Simulation summary

Calculations on MoHfPtS6 (space group P3m1) with DFT-LDA yield a calculated bandgap energy of 0.00 eV.
Calculations on zinc tungsten oxide (ZnWO4) (space group P2/c) with HSEsol yield a calculated bandgap energy of 4.38 eV.
Calculations on UNCl (space group P4/nmm) with HSE06+D3(BJ) (remark: doubtful) yield a calculated bandgap energy of 0.87 eV.
Calculations on KRb2As (space group P63/mmc) with DFT-LDA yield a calculated bandgap energy of 0.00 eV.
Calculations on C2H9N11O8 (space group C2/c) (under 0.5 GPa) with DD-r²SCANH yield a calculated bandgap energy of 6.29 eV.
Calculations on dialuminum tritelluride (Al2Te3) (space group I41md) (under uniaxial strain of +3.6% in the [110] direction) with SG4 yield a calculated bandgap energy of 1.52 eV. As measured, unstrained Al2Te3 (phase not stated) has a band gap of 2.5 eV.
Calculations on NiScNO (space group Pmmm) with r2SCAN meta-GGA yield a calculated bandgap energy of 0.58 eV.
With r2SCAN meta-GGA, we obtain for CdSiBr6 (space group R-3) a calculated bandgap energy of 1.59 eV.
With GFN1-xTB (tight binding), we obtain for WSe3 (space group Pm-3m) a calculated bandgap energy of 0.00 eV.
With HSE06 hybrid DFT, we obtain for anti-Ruddlesden–Popper Bi2Ca4O (under uniaxial strain of +1.5% in the [100] direction) a calculated bandgap energy of 1.43 eV.
Calculations on a sheet of Ge2SeTe (isotropic in-plane strain of -0.75%) with evGW0@PBEsol yield a calculated bandgap energy of 0.76 eV.
Calculations on vacancy-ordered double perovskite cesium hexabromotellurate(IV) with WC yield a calculated bandgap energy of 2.19 eV. When Cs2TeBr6 (Fm-3m) is measured, the optical gap is 2.2 eV (optical).
With LDA (VWN), we obtain for PbP (space group P-3m1) a calculated bandgap energy of 0.00 eV.
Calculations on Bi2NiBa (space group Cmcm) with HSE06 hybrid DFT yield a calculated bandgap energy of 0.00 eV.
Calculations on Al2CoCu2Nb (space group Pmma) (uniaxial strain ∥ [010]: +2%, transverse dimensions constant) with r2SCAN meta-GGA yield a calculated bandgap energy of 0.00 eV.
With r²SCANh, we obtain for Ag3GeF7 (space group R3m) (at the lattice parameters of Ag3TiF7) a calculated bandgap energy of 2.19 eV.